Measurements on unstrained PdTe2 (P-3m1) find a volume of 23.90 Å³/atom (113 K, diffraction). When merenskyite (PdTe2) (-3% biaxial strain parallel to (10-10)) is calculated with DFT-LDA, the average volume per atom is 22.8 Å³/atom.
We ran SevenNet-l3i5 (machine-learned potential) on HfZr2TiN2 (space group Pm) and found that its average volume per atom is 15.2 Å³/atom.
We ran r2SCAN meta-GGA on Ag2As2BaCa (space group P-3m1) ([11-20] axis strained uniaxially by -0.75%) and found that its average volume per atom is 24.8 Å³/atom.
When RbIr3O6 (space group C2/m) is calculated with PET-OMat-S (machine-learned potential), the average volume per atom is 17.1 Å³/atom.
When Ca4NiO6 (space group R-3c) is calculated with PET-OMAD-S (machine-learned potential), the average volume per atom is 11.8 Å³/atom.
When GeMg2Se4 (space group Fd-3m) is calculated with SevenNet-0 (machine-learned potential), the average volume per atom is 24.0 Å³/atom.
We ran GGA-PBEsol on IrSbTe (space group P2_1/c) and found that its average volume per atom is 22.8 Å³/atom.
We ran r2SCAN meta-GGA on Ge2SSe2Sn (space group Imm2) and found that its average volume per atom is 24.3 Å³/atom.
We ran GGA-PBEsol on IrSc3Zn2 (space group P4/mmm) and found that its average volume per atom is 17.4 Å³/atom.
Measurements on HgO (Imm2) find a volume of 16.13 Å³/atom (diffraction). When HgO (space group R3m) is calculated with GGA-PBEsol, the average volume per atom is 17.5 Å³/atom.
We ran GGA-PBEsol on NiCu5 (space group Cmmm) (at 5 GPa) and found that its average volume per atom is 10.8 Å³/atom.
When Nb2Os3Sn2 (space group R3m) ([0001] axis strained uniaxially by -1%) is calculated with r2SCAN meta-GGA, the average volume per atom is 17.8 Å³/atom.